Calculated properties

At the DFT-r2SCAN level, Al1 Mo1 Ti2 (P4/mmm, tetragonal) shows a cell volume per atom of 16 A^3/atom. At the DFT-r2SCAN level, B1 Hf1 Hg2 (P-3m1, trigonal) shows a cell volume per atom of 18 A^3/atom. According to r2SCAN+rVV10, Sc4O4SeS (P-3m1) has a cell volume per atom of 14 A^3/atom. At the DFT-r2SCAN level, Cs2 O3 Sn2 (Pnma, orthorhombic) shows a cell volume per atom of 28 A^3/atom. Experimentally, it has a volume of 26.63 Å³/atom (diffraction). According to DFT-r2SCAN, Al1 Mo2 O8 Rb1 (P-3m1, trigonal) has a cell volume per atom of 17 A^3/atom. According to optB86b-vdW, Lu2CCl2 (R-3m) has a cell volume per atom of 20 A^3/atom. According to DFT-r2SCAN, Ca2 Cu1 Si1 (Amm2, orthorhombic) has a cell volume per atom of 24 A^3/atom. At the DFT-PBE level, Ga3 Sc5 (P63/mcm, hexagonal) shows a cell volume per atom of 21 A^3/atom. According to r2SCAN+rVV10, Ba2 Ga2 Ir1 Pt1 (P21, monoclinic) has a cell volume per atom of 26 A^3/atom. According to r2SCAN+U, CuCrO4 (I-4) has a cell volume per atom of 14 A^3/atom. At the DFT-r2SCAN level, Co1 Ge1 Sn2 (Cmce, orthorhombic) shows a cell volume per atom of 19 A^3/atom. At the r2SCAN+rVV10 level, F1 Li13 O16 Ta4 (I4/m, tetragonal) shows a cell volume per atom of 9 A^3/atom. According to r2SCAN+rVV10, D022-TiGa3 (I4/mmm, tetragonal) has a cell volume per atom of 15 A^3/atom. Measurements on it find a volume of 15.67 Å³/atom (diffraction). According to DFT-r2SCAN, Pd4PtSnP (Pmm2) has a cell volume per atom of 16 A^3/atom. According to r2SCAN+rVV10, calcite CaCO3 (R-3c, rhombohedral) has a cell volume per atom of 12 A^3/atom. In experiments on CaCO3 (R-3c), the volume is 12.27 Å³/atom (diffraction). At the DFT-r2SCAN level, Al4 Co2 Ni3 (I4/mmm, tetragonal) shows a cell volume per atom of 12 A^3/atom. According to DFT-r2SCAN, Be1 Ga2 Se4 (I-4, tetragonal) has a cell volume per atom of 22 A^3/atom. According to r2SCAN+rVV10, Cd1 O6 Pb2 Te1 (R-3, rhombohedral) has a cell volume per atom of 14 A^3/atom. At the DFT-r2SCAN level, Ge1 Ni1 Sm1 (P4/nmm, tetragonal) shows a cell volume per atom of 19 A^3/atom. At the DFT-PBEsol level, Ag1 La1 Si1 (I41md, tetragonal) shows a cell volume per atom of 23 A^3/atom. At the DFT-r2SCAN level, Ru2FeSi (Fm-3m) shows a cell volume per atom of 13 A^3/atom. At the DFT-PBE level, Ba2Ir2Al (C2/c) shows a cell volume per atom of 25 A^3/atom. According to DFT-r2SCAN, CsB4CN3 (Cmcm) has a cell volume per atom of 15 A^3/atom. According to DFT-r2SCAN, Ba2 Cs1 F6 Rb1 (Cmcm, orthorhombic) has a cell volume per atom of 21 A^3/atom.